- monoclinic Hf₃Zn₂CdGa₆ [C2/m]: r2SCAN+D3(BJ)-ATM volume per atom 16.6 Å³ per atom
- rhombohedral HfTeH₂ [R3̄m]: r2SCAN+rVV10 volume per atom 14.6 Å³ per atom
- monoclinic ordered Sn₀.₄Ge₀.₆S₀.₄Te₀.₆ [Cm], +0.5% uniaxial deformation along [100]: hybrid DFT (HSE06) volume per atom 27.0 Å³ per atom
- orthorhombic Ca₂SnS₃ [Immm]: DFT (LDA) volume per atom 22.3 Å³ per atom
- orthorhombic CsRb₂AuF₄ [Imm2]: PET-MAD-S 1.6 (machine-learned potential) volume per atom 22.0 Å³ per atom
- monoclinic ordered WSe₀.₂₅Te₁.₇₅ [Cm], -0.8% uniaxial deformation along [001]: rVV10 volume per atom 25.9 Å³ per atom
- rhombohedral AgRhS₂ [R3̄m]: SOGGA volume per atom 18.5 Å³ per atom
- rhombohedral ordered Rb₂S₀.₅Te₀.₅ [R3̄m]: DFT (r2SCAN) volume per atom 45.4 Å³ per atom
- alpha-KrF2 [I4/mmm], at 6 GPa: r2SCAN+D3(BJ) volume per atom 14.7 Å³ per atom
- B33 ZrNi [Cmcm]: PET-OMAD-S (machine-learned potential) volume per atom 16.1 Å³ per atom [experiment: volume 16.65 Å³/atom (diffraction)]
- B3 AlP, (111) plane strained biaxially by -0.8%: SevenNet-l3i5 (machine-learned potential) volume per atom 20.6 Å³ per atom
- orthorhombic Au₅Ag [Cmmm], +0.5% uniaxial deformation along [010]: hybrid DFT (HSE06) volume per atom 17.6 Å³ per atom